Simulation summary

Q: What does DFT (r2SCAN) give for MnTe [P6₃/mmc] (+1% biaxial strain in the (11-20) plane)?
A: The largest single-site spin moment (m_max) is 4.024 μ_B.
As measured, MnTe (P63/mmc) has an ordered moment of 4.62 μB (for Mn, at 2 K, by neutron diffraction, on a single crystal).

Q: What does DFT-PBE give for Li₄RuIrO₆ [C2]?
A: The largest single-site spin moment (m_max) is 1.291 μ_B.

Task: estimate the DFT (r2SCAN) result for CsCoMo₂O₈ [P1̄].
Answer: largest single-site spin moment (m_max) 3.090 μ_B

Task: estimate the PBEsol+U result for MnNiTi₂O₆ [R3].
Answer: largest single-site spin moment (m_max) 4.487 μ_B

Task: estimate the mBJ result for NiHfO₃ [R3c] (on the lattice of NiTiO3).
Answer: largest single-site spin moment (m_max) 1.717 μ_B

Task: estimate the DFT-PBE result for TiFeO3 [R3c].
Answer: largest single-site spin moment (m_max) 3.435 μ_B and relative total energy (Cmcm phase taken as zero) -107.3 meV/atom
Experimentally, TiFeO3 (R-3) has an ordered moment of 4 μB (for Fe, approximate, neutron diffraction).

Q: What does DFT-PBE give for Mn3NiF8 [P-42m]?
A: The largest single-site spin moment (m_max) is 4.531 μ_B, the electronic DOS in a window of about ±0.4 eV centered on the Fermi energy is 0.691 states/eV per atom and the spin polarization near the Fermi level is 1.15 %.

Task: estimate the DFT (r2SCAN) result for CdCoAs₂O₇ [C2/c].
Answer: largest single-site spin moment (m_max) 2.690 μ_B

Q: What does DFT (LDA) give for Cr₃MnSi₄ [R3] (-0.8% biaxial strain in the (0001) plane) (remark: doubtful)?
A: The largest single-site spin moment (m_max) is 0.186 μ_B.

Q: What does DFT-PBEsol give for SbFeSe₃ [R3] (+0.8% uniaxial strain along [11-20])?
A: The largest single-site spin moment (m_max) is 2.674 μ_B, the energy difference ΔE with respect to the unstrained lattice is 0.186 meV/atom and the longitudinal stress in uniaxial tension (+) or compression (−) is 0.367 GPa.

Task: estimate the DFT-PBE result for Ca₄Co₄GeSi₂ [Cmcm].
Answer: largest single-site spin moment (m_max) 1.140 μ_B

Q: What does DFT (r2SCAN) give for Mn₂Co₂V₂O₉ [P3̄c1]?
A: The largest single-site spin moment (m_max) is 4.380 μ_B.

Q: What does DFT-PBE give for CoRh2O4 [Fd-3m]?
A: The largest single-site spin moment (m_max) is 2.530 μ_B.
When it is measured, the ordered moment is 3.11 μB (cubic spinel, for Co, 4 K, neutron powder diffraction).

Task: estimate the DFT-PBEsol result for MgFeF4 [Cmmm] (-1.5% uniaxial strain along [001]).
Answer: largest single-site spin moment (m_max) 3.577 μ_B, energy difference ΔE with respect to the unstrained lattice 0.934 meV/atom and longitudinal stress in uniaxial tension (+) or compression (−) -1.382 GPa

Task: estimate the SCAN result for CdMnTe₂ [I4̄2d] (at 1.5 GPa).
Answer: largest single-site spin moment (m_max) 4.365 μ_B

Task: estimate the PBE+U result for MnFeO3 [R3c] (at 6 GPa).
Answer: largest single-site spin moment (m_max) 4.160 μ_B

Task: estimate the DFT-PBE result for HfTi2VO8 [Cmmm].
Answer: largest single-site spin moment (m_max) 0.837 μ_B

Task: estimate the DFT-PBEsol result for CeLaSb₂Te₂ [P4mm] (-0.5% uniaxial strain along [100]).
Answer: largest single-site spin moment (m_max) 0.583 μ_B, energy difference ΔE with respect to the unstrained lattice 0.174 meV/atom and longitudinal stress in uniaxial tension (+) or compression (−) -0.369 GPa

Task: estimate the DFT-PBE result for ZnMn₃O₇ [R3̄].
Answer: largest single-site spin moment (m_max) 2.925 μ_B

Task: estimate the hybrid DFT (HSE06) result for a nanosheet of Fe₂AsI.
Answer: largest single-site spin moment (m_max) 3.211 μ_B

Q: What does DFT (r2SCAN) give for a nanosheet of MnBi₂S₄?
A: The largest single-site spin moment (m_max) is 4.338 μ_B.

Q: What does DFT-PBE give for Sm2Hf2O7 [Fd-3m]?
A: The largest single-site spin moment (m_max) is 4.973 μ_B.

Task: estimate the PBE+U result for Cr₃Co₉O₁₆ [C222].
Answer: largest single-site spin moment (m_max) 3.000 μ_B

Q: What does DFT (r2SCAN) give for SbTiO₃ [R3m]?
A: The largest single-site spin moment (m_max) is 0.849 μ_B.

Q: What does DFT (r2SCAN) give for Ni₃TeO₆ [R3]?
A: The largest single-site spin moment (m_max) is 1.620 μ_B.
Experimentally, Ni3TeO6 (R3) has an ordered moment of 1.93 μB (for Ni, taken as equal on the three Ni sites, at 1.5 K, by neutron diffraction, on a powder).

Task: estimate the DFT-PBEsol result for pyrochlore Y₂Mn₂O₇.
Answer: largest single-site spin moment (m_max) 2.452 μ_B, ν (Hill average) 0.270, polycrystalline longitudinal elastic wave velocity v_l 8.082 km/s, v_t (polycrystal) 4.539 km/s and Debye temperature Θ_D from the average sound velocity 679.2 K

Task: estimate the PBE+U result for KSr3V4O12 [P2].
Answer: largest single-site spin moment (m_max) 1.010 μ_B

Task: estimate the DFT-PBEsol result for NiAs-type MnSe (+0.5% uniaxial strain along [1-100]).
Answer: largest single-site spin moment (m_max) 3.921 μ_B

Q: What does r2SCAN+rVV10 give for In2NiF4 [I4/mmm] (remark: not the ground state)?
A: The largest single-site spin moment (m_max) is 1.716 μ_B.

Q: What does DFT (LDA) give for Cr₂MoO₉ [P4/mmm]?
A: The largest single-site spin moment (m_max) is 0.110 μ_B.

Q: What does SCAN give for LiFeS2 [P-3m1]?
A: The largest single-site spin moment (m_max) is 0.992 μ_B.

Q: What does r2SCAN0 give for CoCl₂ [C2/m] (remark: not the ground state)?
A: The largest single-site spin moment (m_max) is 2.724 μ_B.
Experimentally, CoCl2 (rhombohedral, R-3m) has an ordered moment of 3.1 μB (for Co, neutron diffraction).